Simulation summary

| Formula | Symmetry | Case | Method | Result | experimental value |
|---|---|---|---|---|---|
| trigonal Se | P-3m1 | - | DFT (PBE) | net magnetic moment 0.00 μB/atom | - |
| monoclinic CuCs2Sb | C2/m | - | hybrid DFT (HSE06) | calculated band gap 1.47 eV | - |
| Ta3MoB2 | Fmm2 | - | DFT (PBE) | volume 13.3 Å³/atom | - |
| trigonal UMn2O6 | P-31m | - | r2SCAN+U | volume 11.4 Å³/atom | - |
| ZrBr | P21/m | - | DFT (PBE) | volume 25.6 Å³/atom | ZrBr (R-3m): volume 24.86 Å³/atom (diffraction) |
| tetragonal AgRa2O4 | I4/mmm | - | DFT (PBEsol) | logarithmic mean energy of the phonons that couple 29.6 meV; product of λ and the phonons' mean square energy 286 meV² | - |
| monoclinic Cu2SeS3 | P21 | - | r2SCAN+rVV10 | formation energy -0.18 eV/atom | - |
| tetragonal SnSiS4 | I-4 | - | r2SCAN+rVV10 | volume 24.5 Å³/atom | - |
| monoclinic HfCaK2Se4 | P2/m | - | hybrid DFT (HSE06) | calculated least direct gap 1.70 eV | - |
| YPd2In | Fm-3m | - | DFT (r2SCAN) | formation energy -0.87 eV/atom | - |
| cubic TaRb3S4 | I-43m | - | HSEsol | net magnetic moment 0.00 μB/atom | - |
| GdMgAg | P-62m | - | DFT (PBE) | volume 24.4 Å³/atom | - |
| orthorhombic AuTlS2 | Cmcm | no spin | r2SCAN+rVV10 | density 6.87 g/cm³; cohesive energy 3.22 eV/atom | - |
| cubic SnCe3 | Pm-3m | - | DFT (r2SCAN) | volume 28.9 Å³/atom | volume 29.90 Å³/atom (diffraction) |
| Cs2K3Cu7P4 | P3m1 | - | DFT (r2SCAN) | density 3.90 g/cm³; energy above competing phases 16 meV/atom; cohesive energy 3.14 eV/atom | - |
| monoclinic Mg2Cs2Te3 | C2/m | - | HSEsol | calculated band gap 2.50 eV | - |
| orthorhombic K2Se3 | P21212 | - | DD-r2SCANH with spin-orbit coupling | calculated band gap 2.44 eV | - |
| tetragonal ThYN2 | I41/amd | - | DFT (r2SCAN) | shear modulus 101 GPa; Young's modulus 254 GPa | - |
| hexagonal SrTh2O6 | P63/mmc | - | DFT (r2SCAN) | density 7.91 g/cm³; cohesive energy 6.72 eV/atom | - |
| rhombohedral Cr2S3 | R-3c | - | DFT (r2SCAN) | largest atomic moment 2.79 μB; magnetisation 0.82 T; lead of parallel spins over the best other order 24.4 meV per magnetic atom | Cr2S3 (β, R-3): ordered moment 1.72 μB (for Cr, 4.2 K, Cr I site) |
| monoclinic Ba2Tl2O5 | Cc | - | DFT (r2SCAN) | net magnetic moment 0.00 μB/atom | - |
| trigonal Hg2TlSbTe4 | P-3m1 | - | hybrid DFT (HSE06) | calculated least direct gap 0.72 eV | - |
| rhombohedral Sc4P3 | R-3m | - | r2SCAN+rVV10 | formation energy -1.44 eV/atom | - |
| monoclinic PtIr2Ca2Si | C2/m | - | DFT (r2SCAN) | net magnetic moment 0.00 μB/atom | - |
| tetragonal Fe2MgSe4 | I-4 | - | r2SCAN+rVV10 | largest atomic moment 3.46 μB; magnetisation 0.00 T; lead of parallel spins over the best other order -469 meV per magnetic atom | - |
| tetragonal K2CdN12 | I-42m | - | DD-r2SCANH with spin-orbit coupling | calculated band gap 8.01 eV | - |
| hexagonal ScCaNaF6 | P-6 | - | DFT (r2SCAN) | shear modulus 46.9 GPa; Young's modulus 121 GPa | - |
| CdI2-type SnSe2 | - | - | DFT (r2SCAN) | electronic permittivity by r2SCAN 9.21 | electronic permittivity 9.4 (along c, infrared reflectivity) |
| fergusonite TaLuO4 | C2/c | - | DFT (r2SCAN) | static dielectric constant 19.3 | TaLuO4 (M'-type fergusonite, P2/a, P2/c): static permittivity 16.2 (ceramic, 300 K, infrared reflectivity fit) |
| Ta2Os2Ga | R-3m | - | DFT (r2SCAN) | density 17.28 g/cm³; cohesive energy 7.24 eV/atom; states at Fermi level 0.68 per eV per atom | - |
| sulvanite NbCu3S4 | - | - | HSEsol | net magnetic moment 0.00 μB/atom | - |
| trigonal Ga3NiMn | P3m1 | - | DFT (r2SCAN) | largest atomic moment 3.35 μB; magnetisation 0.52 T; size of the spin polarisation at Fermi level 46 %; lead of parallel spins over the best other order 16 meV per magnetic atom | - |